Computed values

LaSi (Cmcm) was studied in DFT (r2SCAN), where its calculated bandgap equals 0.00 eV. In the lab, LaSi (Pnma) shows a band gap of 0 eV (a metal, no gap).